DFT results

We ran hybrid DFT (HSE06) on BaY<sub>2</sub>PtO<sub>5</sub> (P4/mbm) and found that its calculated E<sub>g</sub> (direct) is 4.09 eV.

When RbBeP (P63/mmc) is calculated with hybrid DFT (HSE06), the magnetic moment per atom is 0.00 μB/atom.

We ran DFT (PBE) on KNO3 (I4cm) and found that its mean atomic volume is 15.3 Å³/atom. Experimentally, KNO3 (R3m) has a volume of 15.92 Å³/atom (diffraction).

We ran DFT (r2SCAN) on NaMn<sub>2</sub>AsS (P4mm) and found that its maximum atomic magnetic moment μ<sub>max</sub> is 3.89 μ_B, its magnetisation μ<sub>0M</sub> is 0.00 T and its energy change from FM to the most stable non-FM ordering is -501 meV per magnetic atom.

We ran hybrid DFT (HSE06) on La<sub>2</sub>MnN<sub>3</sub> (Immm) and found that its mean atomic volume is 15.2 Å³/atom.

When ZnCrWO7 (P21) is calculated with DFT (r2SCAN), the calculated band gap is 2.83 eV.

When TiOBr (Pmmn) is calculated with r2SCAN+rVV10, the mean atomic volume is 18.6 Å³/atom. Experimentally, it has a volume of 18.77 Å³/atom (diffraction).

When Tl<sub>3</sub>AgCr<sub>4</sub>O<sub>14</sub> (C2/c) is calculated with r2SCAN+rVV10, the calculated density is 5.77 g/cm³, the signed distance to the hull of all other phases (positive above) is -6 meV per atom and the cohesive energy is 4.55 eV atom⁻¹.